First-principles data

ordered Si$_{0.5}$Ge$_{0.25}$Sn$_{0.25}$ (#25), +2% (001) biaxial strain by PBE => lowest optical phonon at the zone centre (negative if imaginary) 82.39 cm⁻¹
TlGaSSe (P-6m2), +1% uniaxial strain along [1-100] by PBE+D4 => calculated band gap 0.00 eV
ZnTe (F-43m), -0.5% biaxial strain in the (001) plane by PBE (remark: doubtful) => static permittivity 11.9 [lab value: unstrained ZnTe (zincblende, F-43m): static permittivity = 10.1 (single crystal, clamped)]
Bi$_2$Zn$_3$ (#224), at a pressure of 6 GPa by PBEsol => volume 24.1 Å³ per atom
ReMoO5 (Cc), at 2 GPa by r2SCAN (remark: doubtful: the average over energy may be far from the value at the Fermi level itself, and can even change the other way) => density of states within about 0.4 eV of the Fermi level 0.348 states/eV per atom
F$_5$InOSb (#12), +6.75% shear, axes [001] and [010] by PBEsol (remark: doubtful) => hole mass (harmonic mean over directions) 2.327 m_e
GeBi2S2Te2 (R3m), at 1.5 GPa by LDA (remark: doubtful: the gap is so narrow that the bands may be crossed or inverted) => calculated smallest direct gap 0.175 eV
Fe2Co3Au3 (P-4m2) by PBE => volume 13.9 Å³ per atom
Gd$_2$Mo$_2$O$_7$ (#227), +0.5% [001] uniaxial strain by PBEsol => density of states within about 0.4 eV of the Fermi level 0.488 states/eV per atom, spin polarisation near the Fermi level 16.50 %, largest spin moment on one atom 6.796 μB, energy relative to the unstrained cell 0.172 meV/atom, uniaxial stress, positive in tension 1.110 GPa [lab value: unstrained Gd2Mo2O7 (pyrochlore, Fd-3m): ordered moment = 5.7 μB (for Gd, saturation value, neutron diffraction)]
InBi (P63mc) by PBEsol => volume 38.5 Å³ per atom [lab value: InBi (P4/nmm): volume = 29.88 Å³/atom (diffraction)]
Ba$_2$NbO$_6$Ti (#123), +2.25% shear, axes [100] and [001] by PET-OMat-S (machine-learned potential) => energy relative to the unstrained cell 2.028 meV/atom, shear stress 2.100 GPa
tetragonal O$_3$PbTi (#99), +3.6% (100) biaxial strain, out-of-plane dimension fixed by GW (G₀W₀@PBE) => calculated smallest direct gap 3.979 eV
B3PAsSb (P3m1) by r2SCAN (remark: doubtful: it includes the strain energy of another functional's geometry) => energy of formation 0.02 eV per atom
Al$_2$CoO$_4$ spinel, +2.4% (001) biaxial strain by rigid-ion Morse (force field) => energy relative to the unstrained cell 6.658 meV/atom, mean in-plane stress, positive in tension 4.596 GPa
Ir$_3$NiSi$_8$ (#166) by PBEsol => density 8.077 g/cm³, mean distance to the nearest neighbour 2.410 Å, lattice constant a 3.953 Å, lattice constant c 39.20 Å, mean distance from the Ir site to its 8 nearest neighbours 2.448 Å
AsFeSY (#129), spins antiparallel between neighbouring (001) planes by PBE => lattice constant a 4.457 Å, lattice constant c 7.980 Å, density 5.275 g/cm³, mean distance to the nearest neighbour 2.530 Å
LiFeF4 (I41/amd), at 2.5 GPa by PBE (remark: not the ground state) => lattice constant a 6.312 Å, lattice constant c 6.737 Å, density 3.434 g/cm³, mean distance to the nearest neighbour 1.838 Å, shortest distance from F to its first shell of neighbours 1.825 Å, longest distance from F to its first shell of neighbours 1.902 Å
W by revTPSS => density of states within about 0.2 eV of the Fermi level 0.441 states/eV per atom, mean Fermi velocity 8.214 10⁵ m/s, shear modulus (Hill average) 164.9 GPa, Young's modulus (Hill average) 423.6 GPa, elastic constant C11 553.5 GPa, elastic constant C12 215.0 GPa [lab value: shear modulus = 160.2 GPa (295 K, Voigt-Reuss-Hill average of ultrasonic elastic constants), Young's modulus = 410 GPa (wire), C11 = 502 GPa (single crystal, 298 K), C12 = 198 GPa (bcc)]
CrVSe4 (Imma), at 2 GPa by PBE => volume 19.8 Å³ per atom
Lu$_2$O$_6$ScTi (#87) by PBE => net moment 0.08 μB per atom
Al$_5$Co$_4$Ni (#83) by MEAM (force field) => lowest optical phonon at the zone centre (negative if imaginary) 95.89 cm⁻¹
wurtzite GaP, +2% (0001) biaxial strain by PET-OMat-S (machine-learned potential) => energy relative to the unstrained cell 9.596 meV/atom, mean in-plane stress, positive in tension 3.481 GPa
GeN$_2$Zn (#160), -1% [0001] uniaxial strain by PBEsol => volume 11.5 Å³ per atom [lab value: unstrained GeN2Zn (Pna21): volume = 11.40 Å³/atom (diffraction)]
Cl$_8$FeLi$_6$ Suzuki phase by PBE => density 2.308 g/cm³, mean distance to the nearest neighbour 2.532 Å, lattice constant a 10.31 Å, mean distance from the Fe site to its 6 nearest neighbours 2.479 Å [lab value: a = 10.311 Å (neutron powder diffraction)]
ordered Ga$_{0.5}$Al$_{0.5}$P (#160) by PBE => volume 20.9 Å³ per atom
Ag$_3$BiGaNi$_3$ (#25), at a pressure of 2.5 GPa by PBE => density of states within about 0.2 eV of the Fermi level 0.565 states/eV per atom
ScGaAl2N4 (P4mm), -2% uniaxial strain along [100] by HSE06 => calculated band gap 1.82 eV
ordered In$_{0.4}$Ga$_{0.6}$N (#160), +4.5% shear, axes [1-100] and [11-20] by GFN1-xTB (tight binding) => energy relative to the unstrained cell 3.934 meV/atom, shear stress 1.943 GPa
B$_2$CLaNi$_2$ (#139) by PET-OMat-S (machine-learned potential) => energy of formation -0.46 eV per atom
Cu$_7$InO$_4$ (#12), +3.6% (001) biaxial strain by MACE-MPA-0 (machine-learned potential) => energy relative to the unstrained cell 4.842 meV/atom, mean in-plane stress, positive in tension 1.492 GPa
AlBNP (P-6m2) by HSE06@PBE => calculated band gap 1.30 eV
Al$_2$CoRu (#123) by MACE-MPA-0 (machine-learned potential) (remark: without LO-TO splitting) => top optical phonon 356 cm⁻¹